DFT results

* ordered Sn0.75Ge0.25O2 [Immm], N_O defect (site 3 of 3), substitution level 1/16: HSE06 (remark: doubtful) cell spin magnetic moment 1 μ_B
* Cs2CdF4 [I4/mmm], (001) face, 22.3 Å slab: HSE06 theoretical electronic band gap 5.9 eV
* PtNiGeSi [Pmn2_1]: revTPSS density of states N(E) averaged over approximately E_F ± 0.4 eV 0.290 states/eV per atom
* In2AlP3 [P3m1], (11-20) face, 6.1 Å slab: PET-OMat-S (machine-learned potential) E_surf 0.7 J/m2
* YNbPd, thin film exposing the (110) face, thickness t ≈ 9 Å: PBEsol vacuum work function 3.4 eV
* W3MoSi8 [P2/m]: AM05 density of states N(E) averaged over approximately E_F ± 0.4 eV 0.131 states/eV per atom
* ordered In0.2Ga0.6Al0.2P0.2As0.8 [Cm]: r2SCANh theoretical electronic band gap 1.5 eV
* AgLiS [Cmcm], (100) face, 4.5 Å slab: PBE conduction band minimum below the vacuum level 3.0 eV
* chalcopyrite CdGeAs2 [I-42d], (110) face, 6.3 Å slab: LDA (remark: doubtful: it includes the strain energy of another functional's geometry) E_surf 0.7 J/m2
* MnAu4 [I4/m], (110) face, 13.7 Å slab: PBEsol E_surf 1.4 J/m2
* C15b Laves phase MgCu4Sn, Ga_Sn defect, substitution level 1/4: PBE (remark: doubtful) density of states N(E) averaged over approximately E_F ± 0.4 eV 0.257 states/eV per atom
* TaC [P6_3/mmc]: PBE volume 13 Å3/atom [experimental value: TaC (Fm-3m): volume 11.04 Å³/atom (diffraction)]